Calculated properties

DFT-PBEsol predicts that tetragonal MgSnS$_2$ (space group P4/mmm, tetragonal) (at the lattice parameters of MgPbS$_2$) has a DOS near E$_F$ (about ±0.2 eV) of 0.053 states/eV per atom. WC gives tetragonal CoCuAl$_4$ (space group P4/mmm, tetragonal) (under 2.5 GPa pressure) a DOS near E$_F$ (about ±0.2 eV) of 0.501 states/eV per atom. optB88-vdW gives hexagonal NbPBr (space group P$\bar{6}$m2, hexagonal) (at the lattice parameters of NbPCl) a DOS near E$_F$ (about ±0.2 eV) of 0.463 states/eV per atom. DFT-PBEsol predicts that tetragonal Hf$_2$TiN$_2$O (space group I4/mmm, tetragonal) has a DOS near E$_F$ (about ±0.2 eV) of 0.462 states/eV per atom. DFT-PBE gives B20 chromium monosilicide (+3% biaxial strain parallel to (001), zero out-of-plane strain) a DOS near E$_F$ (about ±0.2 eV) of 1.164 states/eV per atom. DFT-PBEsol gives Ti3PtAl4 (space group Pm) a DOS near E$_F$ (about ±0.2 eV) of 0.678 states/eV per atom. DFT-PBE predicts that face-centered cubic copper (-1.5% (110) biaxial strain) has a DOS near E$_F$ (about ±0.2 eV) of 0.301 states/eV per atom, an average electron speed at the Fermi level of 10.95 10⁵ m/s and an average in-plane normal stress (+ tensile, − compressive) of -3.148 GPa. DFT (r2SCAN) predicts that C15 TaV2 (space group Fd-3m) has a DOS near E$_F$ (about ±0.2 eV) of 1.314 states/eV per atom. DFT-PBE predicts that tetragonal ordered Zr$_{0.5}$Ti$_{0.5}$N (space group P4/mmm, tetragonal) (+2.25% (100) biaxial strain) has a DOS near E$_F$ (about ±0.2 eV) of 0.450 states/eV per atom, an average electron speed at the Fermi level of 6.808 10⁵ m/s, a ΔE vs. the undeformed cell of 16.89 meV atom⁻¹ and an average in-plane normal stress (+ tensile, − compressive) of 10.73 GPa. WC gives cubic Ta$_3$VC$_4$ (space group Pm$\bar{3}$m, cubic) (at the lattice parameters of Hf$_3$VC$_4$) a DOS near E$_F$ (about ±0.2 eV) of 0.483 states/eV per atom. DFT-PBEsol predicts that tetragonal Pt$_3$Fe$_3$Co$_2$ (space group P$\bar{4}$m2, tetragonal) has a DOS near E$_F$ (about ±0.2 eV) of 0.918 states/eV per atom, a spin polarisation near the Fermi level of -45.03 % and a largest on-site spin moment of 2.807 μ_B. DFT-PBEsol predicts that WC-type chromium monocarbide (-1% (0001) biaxial strain) has a DOS near E$_F$ (about ±0.2 eV) of 0.300 states/eV per atom, an average electron speed at the Fermi level of 3.981 10⁵ m/s, a ΔE vs. the undeformed cell of 3.828 meV atom⁻¹ and an average in-plane normal stress (+ tensile, − compressive) of -7.620 GPa. r2SCAN+rVV10 predicts that Ni (space group Fm-3m) has a DOS near E$_F$ (about ±0.2 eV) of 1.263 states/eV per atom, an average electron speed at the Fermi level of 3.477 10⁵ m/s, a spin polarisation near the Fermi level of -77.35 %, a Voigt–Reuss–Hill shear modulus of 109.6 GPa, a Young's modulus (Voigt–Reuss–Hill average) of 283.0 GPa and an elastic constant C$_{11}$ of 317.9 GPa. As measured, Ni (Fm-3m) has a shear modulus of 76 GPa (electroformed), a Young's modulus of 207 GPa (bulk) and a C11 of 261.2 GPa (0 K). revTPSS predicts that cubic Laves phase CaPt$_2$ has a DOS near E$_F$ (about ±0.2 eV) of 0.706 states/eV per atom. DFT-PBE gives a 2D slab of ordered NbSe$_{1.5}$Te$_{0.5}$ (strained +3% along both in-plane axes) a DOS near E$_F$ (about ±0.2 eV) of 0.868 states/eV per atom, a ΔE vs. the undeformed cell of 18.87 meV atom⁻¹ and a mean in-plane 2D stress (positive = tensile) of 2.861 N/m. DFT-PBEsol gives monoclinic cobalt monogermanide (+2.4% biaxial strain parallel to (001), zero out-of-plane strain) a DOS near E$_F$ (about ±0.2 eV) of 0.604 states/eV per atom, a ΔE vs. the undeformed cell of 16.93 meV atom⁻¹ and an average in-plane normal stress (+ tensile, − compressive) of 8.456 GPa. DFT (r2SCAN) predicts that hexagonal ordered Hf$_{0.5}$Ti$_{0.5}$N (space group P$\bar{6}$m2, hexagonal) has a DOS near E$_F$ (about ±0.2 eV) of 0.275 states/eV per atom. DFT-PBEsol predicts that orthorhombic PtPdSi$_2$ (space group Pmn2$_1$, orthorhombic) (+1.6% (100) biaxial strain) has a DOS near E$_F$ (about ±0.2 eV) of 0.248 states/eV per atom, a ΔE vs. the undeformed cell of 4.752 meV atom⁻¹ and an average in-plane normal stress (+ tensile, − compressive) of 3.178 GPa. DFT (LDA) predicts that a 2D slab of cupric selenide (at the lattice parameters of FeSe) has a DOS near E$_F$ (about ±0.2 eV) of 0.592 states/eV per atom. DFT-PBE predicts that α-moly disilicide (+1% (110) biaxial strain) has a DOS near E$_F$ (about ±0.2 eV) of 0.091 states/eV per atom, a ΔE vs. the undeformed cell of 4.193 meV atom⁻¹ and an average in-plane normal stress (+ tensile, − compressive) of 4.976 GPa. DFT-PBE predicts that a 2D slab of iron dibromide (at the lattice parameters of CuBr$_2$) (remark: doubtful) has a DOS near E$_F$ (about ±0.2 eV) of 0.911 states/eV per atom. SCAN gives monoclinic GaTaSe$_4$ (space group P2/m, monoclinic) a DOS near E$_F$ (about ±0.2 eV) of 0.241 states/eV per atom. DFT (LDA) predicts that hexagonal stannous sulfide (space group P$\bar{6}$m2, hexagonal) has a DOS near E$_F$ (about ±0.2 eV) of 0.257 states/eV per atom, an average electron speed at the Fermi level of 7.061 10⁵ m/s, a Voigt–Reuss–Hill shear modulus of 17.80 GPa, a Young's modulus (Voigt–Reuss–Hill average) of 48.27 GPa, an elastic constant C$_{11}$ of 57.65 GPa and an elastic constant C$_{12}$ of 40.75 GPa. Measurements on SnS (Pnma) find a shear modulus of 23.1 GPa (at room temperature, from the speeds of sound, on a sintered polycrystal) and a Young's modulus of 39.6 GPa (ultrasonic pulse echo). AM05 gives tetragonal Co$_2$NiFe (space group I4/mmm, tetragonal) a DOS near E$_F$ (about ±0.2 eV) of 1.001 states/eV per atom, an average electron speed at the Fermi level of 3.046 10⁵ m/s, a spin polarisation near the Fermi level of -59.80 % and a largest on-site spin moment of 2.449 μ_B. DFT (r2SCAN) predicts that tetragonal PtNiAl$_2$ (space group P4/mmm, tetragonal) (under +1.12% shear between [010] and [001]) has a DOS near E$_F$ (about ±0.2 eV) of 0.363 states/eV per atom, an average electron speed at the Fermi level of 7.925 10⁵ m/s, a ΔE vs. the undeformed cell of 0.567 meV atom⁻¹ and a shear stress of 1.224 GPa. DFT-PBEsol predicts that monoclinic TaW$_3$ (space group P2/m, monoclinic) has a DOS near E$_F$ (about ±0.2 eV) of 0.350 states/eV per atom and an average electron speed at the Fermi level of 7.523 10⁵ m/s. DFT (r2SCAN) predicts that hexagonal Ga$_2$SbCl (space group P$\bar{6}$m2, hexagonal) has a DOS near E$_F$ (about ±0.2 eV) of 0.219 states/eV per atom. PBE+D4 gives orthorhombic AgCuAl$_2$ (space group Pmm2, orthorhombic) a DOS near E$_F$ (about ±0.2 eV) of 0.239 states/eV per atom and an average electron speed at the Fermi level of 8.526 10⁵ m/s. WC gives monoclinic TiNbAl$_6$ (space group C2/m, monoclinic) a DOS near E$_F$ (about ±0.2 eV) of 0.320 states/eV per atom. revTPSS predicts that hexagonal manganese bismuthide (space group P6$_3$/mmc, hexagonal) (-0.75% (11$\bar{2}$0) biaxial strain) has a DOS near E$_F$ (about ±0.2 eV) of 0.478 states/eV per atom, an average electron speed at the Fermi level of 5.641 10⁵ m/s, a spin polarisation near the Fermi level of 3.08 % and a largest on-site spin moment of 3.377 μ_B. In the lab, MnBi (P63/mmc) shows an ordered moment of 3.9 μB (for Mn, at 5 K, by neutron diffraction, on a single crystal). rSCAN predicts that cubic Ni$_3$ZnSi (space group Pm$\bar{3}$m, cubic) has a DOS near E$_F$ (about ±0.2 eV) of 0.572 states/eV per atom. DFT-PBEsol predicts that beta-molybdenum digermanide (space group I4/mmm, tetragonal) (+0.5% (001) biaxial strain) has a DOS near E$_F$ (about ±0.2 eV) of 0.228 states/eV per atom, an average electron speed at the Fermi level of 3.950 10⁵ m/s, a ΔE vs. the undeformed cell of 0.832 meV atom⁻¹ and an average in-plane normal stress (+ tensile, − compressive) of 1.991 GPa.